Calculated properties

Compound & Space group & System & Functional & Mean atomic volume [Å³ per atom] & experiment \\
\hline
NiAs-type PtSn & P63/mmc & (0001) biaxial strain, ε = +1.5% & DFT-r2SCAN & 20.7 & unstrained PtSn (P63/mmc): volume 19.78 Å³/atom (diffraction) \\